Calculated properties

Compound, Symmetry, Method, Atomic volume [Å^3/atom], expt.
KBiS2, P-3m1, BEEF-vdW, 28.7, "KBiS2 (R-3m): volume = 27.18 Å³/atom (293 K, diffraction)"